compound	space group	case	measured	functional	remark	result
Ca2Pt3Cu	R-3m	-	-	DFT-r2SCAN	-	resistivity from phonons at 300 K (in the basal plane) 19.08 μΩ cm; resistivity from phonons at 300 K (along c) 18.61 μΩ cm; electron-phonon coupling constant λ 0.301; electrons' mean free path at 300 K 8.457 nm
LiAlI4	I-4, No. 82	-	-	N12	doubtful: it relaxed to a cell whose proportions differ from the given one's by over 8%	calculated smallest direct gap 4.113 eV
MgO2	Pa-3, No. 205	(001) biaxial strain, ε = -4.5%	-	DFT-PBEsol	without LO-TO splitting	highest zone-center phonon frequency 934 cm-1
Ge2As2Te5	P-3m1, No. 164	[11-20] axis strained uniaxially by -1.5%	-	DFT-HSE06	-	calculated smallest direct gap 0.585 eV
Li2Cd2PSb	R3m, No. 160	-	-	revPBE0	-	calculated smallest direct gap 1.060 eV
LiAg2Si	Fm-3m, No. 225	-	-	PET-OMat-S (machine-learned potential)	without LO-TO splitting	highest zone-center phonon frequency 322 cm-1
Al2SeSTe	Cc, No. 9	-	-	DFT-PBEsol	-	bulk modulus 26 GPa
Sr2IrNi2	Immm	-	-	DFT-HSE06	-	calculated band gap 0.00 eV
TiPdSi	F-43m, No. 216	-	-	r2SCANh	-	calculated band gap 1.28 eV
W2Al	I4/mcm, No. 140	-	-	HSE12s	-	elastic constant C33 441.1 GPa; elastic constant C44 132.7 GPa; Poisson's ratio (Hill average) 0.290; longitudinal speed of sound in a polycrystal 5.479 km/s; transverse speed of sound in a polycrystal 2.979 km/s; elastic Debye temperature 400.6 K
Ba2ZrTaO6	Fm-3m, No. 225	constrained to the Ba2TiTaO6 lattice	-	DFT-r2SCAN	-	density of states within about 0.2 eV of the Fermi level 0.179 states/eV per atom
InGa2B2P5	R3m	-	-	DFT-HSE06	-	calculated smallest direct gap 0.861 eV; hole mass (harmonic mean over directions) 0.337 m_e
InBiCl6	P312, No. 149	-	-	mBJ	-	hole mass (harmonic mean over directions) 2.901 m_e
BaTiAs2	P63/mmc	+2.4% biaxial strain in the (0001) plane	-	HISS	-	volume 25.1 Å³/atom
In2Al2P3As	R3m, No. 160	(0001) biaxial strain, ε∥ = +3%, ε⊥ = 0	-	AK13	-	calculated band gap 1.70 eV
LaNiSb	F-43m, No. 216	-	-	DFT-PBEsol	-	mean electron effective mass 0.53 m_e
hollandite TiO2	I4/m, No. 87	-	TiO2 (rutile, P42/mnm): thermal conductivity 8.8 W/(m K) (single crystal, in the basal plane, 313 K), thermal conductivity 9.69 W/(m K) (single crystal, along c, 311 K, high vacuum apparatus); TiO2 (tetragonal): thermal conductivity 8.3 W/(m K)	DFT-PBEsol	doubtful: two programs disagree under PBEsol	mean lattice thermal conductivity at 300 K 4.959 W/(m K); lattice thermal conductivity across the c axis at 300 K 3.599 W/(m K); lattice thermal conductivity along the c axis at 300 K 7.679 W/(m K); mean lattice thermal conductivity at 300 K with a single isotope of each element 4.968 W/(m K)
W4MoC5	Amm2, No. 38	-	-	DFT-HSE06	-	calculated band gap 0.00 eV
ZnGe4O9	C2, No. 5	-	-	BLYP+D3(BJ)	-	calculated smallest direct gap 1.764 eV
LuZrCu2Ga2	P-6m2, No. 187	-	-	PET-MAD-S 1.6 (machine-learned potential)	-	bulk modulus 99 GPa
Cu2ZnSnS4	I-42m	+2.25% uniaxial strain along [100], other dimensions held	-	r2SCAN+D3(BJ)-ATM	-	calculated band gap 0.27 eV
NbPt	Pmma	+3.6% shear strain between [010] and [001]	-	SG4	without LO-TO splitting	highest zone-center phonon frequency 216 cm-1
Y3Au3Ag3AlGa2	Imm2	-	-	DFT-HSE06	-	volume 19.7 Å³/atom
AgCNS	Pnnm, No. 58	(001) biaxial strain, ε∥ = +1.5%, ε⊥ = 0	unstrained AgCNS (C2/c): highest zone-centre phonon 2150 cm⁻¹ (powder, Raman)	DFT-r2SCAN	without LO-TO splitting	highest zone-center phonon frequency 2178 cm-1